{"compound": "SrIn2I4", "space_group": "C2/m", "system": "-0.8% biaxial strain in the (010) plane", "method": "r²SCAN+rVV10", "atomic volume [A^3/atom]": 41.4}
{"compound": "CaSnCl4", "space_group": "#12", "method": "rVV10", "remark": "without LO-TO splitting", "top zone-centre optical mode [cm^-1]": 240}
{"compound": "Y3TiRu4", "space_group": "P4/mmm", "method": "PET-OMat-S (machine-learned potential)", "bulk elastic modulus [GPa]": 125}
{"compound": "Mg2Cd3ZnSe6", "space_group": "#115", "method": "DFT (PBEsol)", "c13 [GPa]": 45.50, "c33 [GPa]": 65.02, "c44 [GPa]": 23.29, "Hill-averaged Poisson ratio": 0.356, "v_L (polycrystal) [km s⁻¹]": 3.917, "transverse elastic wave velocity in the polycrystal [km s⁻¹]": 1.854}
{"compound": "SrAg2Al3", "space_group": "#191", "method": "optB88-vdW", "heat of formation [eV per atom]": -0.31}
{"compound": "IBr", "space_group": "#14", "method": "DFT-LDA", "minimum optical phonon frequency ω_min at the Γ point (imaginary modes negative) [cm^-1]": 18.05}
{"compound": "CaBrF", "space_group": "#216", "method": "DFT-LDA", "orientationally averaged electronic relative permittivity ε_r,∞": 3.109, "directionally averaged long-wavelength refractive index": 1.763, "birefringence Δn (n_e − n_o)": 0.000}
{"compound": "In4GaAs2Bi3", "space_group": "#160", "method": "TPSS", "remark": "doubtful: it includes the strain energy of another functional's geometry", "heat of formation [eV per atom]": 0.01}
{"compound": "CoPd3", "space_group": "#221", "method": "HSE06 hybrid DFT", "atomic volume [A^3/atom]": 14.6}
{"compound": "Ba2Cl5", "space_group": "#72", "method": "r2SCAN meta-GGA", "remark": "without LO-TO splitting", "top zone-centre optical mode [cm^-1]": 217}
{"compound": "SnZrI6", "space_group": "#148", "method": "DFT-LDA", "atomic volume [A^3/atom]": 35.7}
{"compound": "FeB", "space_group": "#62", "system": "on the lattice of VB", "method": "r²SCAN+rVV10", "net magnetic moment μ [μB/atom]": 1.15, "experiment": "unstrained FeB (Pnma): saturation moment per atom = 0.56 μB (extrapolated to 0 K)"}
{"compound": "L10 TaIr", "system": "+1% uniaxial strain along [100]", "method": "DFT (PBEsol)", "minimum optical phonon frequency ω_min at the Γ point (imaginary modes negative) [cm^-1]": 124.5}
{"compound": "RbKAuAs", "space_group": "#38", "method": "WC", "remark": "doubtful: it includes the strain energy of another functional's geometry", "relative total energy (P21/m phase taken as zero) [meV/atom]": 3.32}
{"compound": "Sc2InS", "space_group": "#160", "method": "r2SCAN meta-GGA", "atomic volume [A^3/atom]": 21.0}
{"compound": "Ag2AsS3", "space_group": "Imm2", "system": "-3% biaxial strain in the (100) plane", "method": "r2SCAN meta-GGA", "minimum optical phonon frequency ω_min at the Γ point (imaginary modes negative) [cm^-1]": 39.25}
{"compound": "KMgBO3", "space_group": "#15", "method": "SevenNet-0 (machine-learned potential)", "heat of formation [eV per atom]": -2.42}
{"compound": "Cs2MgCl4", "space_group": "I4/mmm", "method": "optB88-vdW", "calculated E_gap [eV]": 4.88}
{"compound": "AuSn", "space_group": "#62", "method": "vdW-DF-C09", "remark": "doubtful: it relaxed to a cell whose proportions differ from the given one's by over 8%; without LO-TO splitting", "top zone-centre optical mode [cm^-1]": 161}
{"compound": "V2GaN", "space_group": "P63/mmc", "method": "PET-OMAD-S (machine-learned potential)", "atomic volume [A^3/atom]": 11.3}
{"compound": "Mg2Pd3As", "space_group": "#166", "method": "SevenNet-0 (machine-learned potential)", "heat of formation [eV per atom]": -0.61}
{"compound": "β-PtO2", "system": "-4.5% uniaxial strain along [001], other dimensions held", "method": "SG4", "minimum optical phonon frequency ω_min at the Γ point (imaginary modes negative) [cm^-1]": 183.9}
{"compound": "wurtzite BeTe", "space_group": "#186", "method": "PET-MAD-S 1.6 (machine-learned potential)", "heat of formation [eV per atom]": -0.46}
{"compound": "Hg2Mg2S3Se", "space_group": "#25", "system": "on the lattice of Cd2Mg2S3Se", "method": "PET-MAD-S 1.6 (machine-learned potential)", "remark": "without LO-TO splitting", "top zone-centre optical mode [cm^-1]": 367}
{"compound": "YZrPb", "space_group": "#129", "method": "OFR2", "heat of formation [eV per atom]": -0.53}
{"compound": "MgMoO4", "space_group": "#63", "method": "DFT (PBEsol)", "atomic volume [A^3/atom]": 13.1, "experiment": "MgMoO4 (C2/m): volume = 13.23 Å³/atom (293 K, diffraction)"}
{"compound": "Bi3SbO4F4", "space_group": "#8", "method": "SevenNet-0+D3(BJ) (machine-learned potential)", "heat of formation [eV per atom]": -1.91}
{"compound": "Mn2CoZn", "space_group": "#99", "method": "HSE06 hybrid DFT", "atomic volume [A^3/atom]": 15.5}
{"compound": "Ti2N", "space_group": "#164", "system": "+3.6% shear strain between [11-20] and [1-100]", "method": "HSE03", "remark": "without LO-TO splitting", "top zone-centre optical mode [cm^-1]": 619}
{"compound": "LaSeCl", "space_group": "#216", "method": "DD-r²SCANH", "k (589 nm)": 0.000}
{"compound": "VS2", "space_group": "R3m", "system": "-1.2% uniaxial strain along [1-100]", "method": "HSE06+D3(BJ)", "remark": "doubtful", "calculated E_gap [eV]": 0.37}
{"compound": "SrInClBr2", "space_group": "P21/m", "system": "+1.2% biaxial strain in the (001) plane", "method": "DFT (PBEsol)", "minimum optical phonon frequency ω_min at the Γ point (imaginary modes negative) [cm^-1]": 28.10, "orientationally averaged electronic relative permittivity ε_r,∞": 4.024, "directionally averaged long-wavelength refractive index": 2.006}